DFT results

monoclinic CoAg4Al7 in P2/m, at p = 4 GPa by PBE => ρ_calc 5.814 g cm⁻³, average nearest-neighbor distance 2.553 angstrom, average distance from the Ag site to its 10 nearest neighbors 2.778 angstrom
SnSi2O6 in C222 by LDA => ρ_calc 3.133 g cm⁻³, average nearest-neighbor distance 1.644 angstrom, cell length a 5.182 angstrom, cell length b 9.478 angstrom, unit cell dimension c 5.845 angstrom, average distance from the Sn site to its 4 nearest neighbors 1.915 angstrom
Pd4GeSi in Pmn21 by PBEsol => ρ_calc 10.10 g cm⁻³, average nearest-neighbor distance 2.418 angstrom, cell length a 3.673 angstrom, cell length b 6.377 angstrom, unit cell dimension c 7.391 angstrom, average distance from the Pd site to its 13 nearest neighbors 2.835 angstrom
Al2NP in Amm2 by PBE+D3(BJ) => ρ_calc 2.889 g cm⁻³, average nearest-neighbor distance 1.961 angstrom, unit cell dimension c 5.810 angstrom, average distance from the Al site to the atoms in its nearest-neighbour shell 1.900 angstrom
Sc2SbFeO6 in Cm by PBEsol => ρ_calc 3.773 g cm⁻³, average nearest-neighbor distance 1.927 angstrom, cell length a 8.083 angstrom, cell length b 5.977 angstrom, unit cell dimension c 6.622 angstrom, interaxial angle β in the conventional cell 90.68 deg
hexagonal ordered AlSe0.5S0.5 in P-6m2 by PBE+D3(BJ) => ρ_calc 2.993 g cm⁻³, average nearest-neighbor distance 2.382 angstrom, cell length a 3.636 angstrom, average distance from the Al site to its 4 nearest neighbors 2.428 angstrom
L12 LaPb3 in Pm-3m by PBE => ρ_calc 10.24 g cm⁻³, average nearest-neighbor distance 3.520 angstrom, cell length a 4.978 angstrom, average distance from the Pb site to its 12 nearest neighbors 3.520 angstrom; vs measured: a = 4.906 Å (diffraction)
CoAl2O4 spinel by r2SCAN (remark: not the ground state) => ρ_calc 4.440 g cm⁻³, average nearest-neighbor distance 1.918 angstrom, cell length a 8.089 angstrom, average distance from the Al site to its 6 nearest neighbors 1.913 angstrom; vs measured: density = 4.37 g/cm³ (cubic), a = 8.101 Å (spinel, 300 K, powder XRD)
rhombohedral CdZrSb2 in R3m by PBEsol => ρ_calc 7.022 g cm⁻³, average nearest-neighbor distance 2.820 angstrom, cell length a 4.591 angstrom, unit cell dimension c 17.38 angstrom, average distance from the Zr site to its 7 nearest neighbors 3.043 angstrom
Sr2WTeO8 in I-4 by r2SCAN => ρ_calc 5.748 g cm⁻³, average nearest-neighbor distance 1.941 angstrom, cell length a 5.459 angstrom, unit cell dimension c 11.91 angstrom, average distance from the Sr site to its 8 nearest neighbors 2.594 angstrom
tetragonal BaMoS4 in I41/a by PBEsol => ρ_calc 3.682 g cm⁻³, average nearest-neighbor distance 2.351 angstrom, cell length a 6.337 angstrom, unit cell dimension c 16.24 angstrom, average distance from the S site to the atoms in its nearest-neighbour shell 2.184 angstrom
cubic Se in Pm-3m by PBE => ρ_calc 5.799 g cm⁻³, average nearest-neighbor distance 2.828 angstrom, cell length a 2.828 angstrom, average distance from the Se site to its 6 nearest neighbors 2.828 angstrom; vs measured: a = 2.97 Å (α'-Se cubic); Se (α, blue, hexagonal, P3121): density = 4.79 g/cm³ (293 K)
hexagonal TiReS4 in P-6m2 by PBE+D3(BJ) => ρ_calc 5.703 g cm⁻³, average nearest-neighbor distance 2.404 angstrom, cell length a 3.254 angstrom, unit cell dimension c 11.51 angstrom, average distance from the Ti site to its 6 nearest neighbors 2.414 angstrom
rhombohedral Ti3SiS8 in R-3m by LDA => ρ_calc 3.328 g cm⁻³, average nearest-neighbor distance 2.341 angstrom, cell length a 6.666 angstrom, unit cell dimension c 16.66 angstrom, average distance from the Ti site to its 6 nearest neighbors 2.391 angstrom
trigonal ordered Hg0.5Cd0.5Se in P3m1 by PBEsol => ρ_calc 6.858 g cm⁻³, average nearest-neighbor distance 2.642 angstrom, cell length a 4.322 angstrom, unit cell dimension c 7.049 angstrom, average distance from the Hg site to its 4 nearest neighbors 2.653 angstrom
trigonal Li2FeP2Te6 in P312 by PBEsol => ρ_calc 5.386 g cm⁻³, average nearest-neighbor distance 2.538 angstrom, cell length a 6.722 angstrom, unit cell dimension c 7.069 angstrom, average distance from the Te site to the atoms in its nearest-neighbour shell 2.510 angstrom
ZrWN in P3m1 by PBE => ρ_calc 11.34 g cm⁻³, average nearest-neighbor distance 2.177 angstrom, cell length a 3.163 angstrom, unit cell dimension c 4.886 angstrom, average distance from the N site to its 6 nearest neighbors 2.194 angstrom
hexagonal GaS in P63/mmc by PBE+D3(BJ) => ρ_calc 4.736 g cm⁻³, average nearest-neighbor distance 2.619 angstrom, cell length a 3.574 angstrom, unit cell dimension c 6.454 angstrom, minimum nearest-neighbour distance for Ga 2.619 angstrom; vs measured: GaS (hexagonal (lamellar), P63/mmc): density = 3.86 g/cm³
Ce in Im-3m by PBEsol => ρ_calc 9.491 g cm⁻³, average nearest-neighbor distance 3.170 angstrom, cell length a 3.660 angstrom, minimum nearest-neighbour distance for Ce 3.170 angstrom; vs measured: Ce (Fm-3m): density = 6.9 g/cm³ (at STP)
trigonal PtIrAl in P3m1 by PBE => ρ_calc 15.58 g cm⁻³, average nearest-neighbor distance 2.552 angstrom, cell length a 2.832 angstrom, unit cell dimension c 6.359 angstrom, average distance from the Ir site to its 12 nearest neighbors 2.781 angstrom
trigonal LiBiNF in P3m1 by rev-vdW-DF2 => ρ_calc 6.305 g cm⁻³, average nearest-neighbor distance 2.085 angstrom, cell length a 3.383 angstrom, unit cell dimension c 6.613 angstrom, average distance from the Li site to the atoms in its nearest-neighbour shell 2.003 angstrom
tetragonal Cu2PbNP in P4/mmm by PBE => ρ_calc 7.683 g cm⁻³, average nearest-neighbor distance 2.259 angstrom, cell length a 3.891 angstrom, unit cell dimension c 5.416 angstrom, average distance from the Cu site to its 2 nearest neighbors 1.945 angstrom
TiTa in Cmmm by PBEsol => ρ_calc 11.17 g cm⁻³, average nearest-neighbor distance 2.806 angstrom, cell length a 3.233 angstrom, cell length b 4.588 angstrom, unit cell dimension c 4.587 angstrom, minimum nearest-neighbour distance for Ti 2.806 angstrom
orthorhombic Cs2TaPAs in Immm by PBE => ρ_calc 4.802 g cm⁻³, average nearest-neighbor distance 2.905 angstrom, cell length a 4.927 angstrom, cell length b 5.089 angstrom, unit cell dimension c 15.24 angstrom, average distance from the Ta site to its 4 nearest neighbors 2.504 angstrom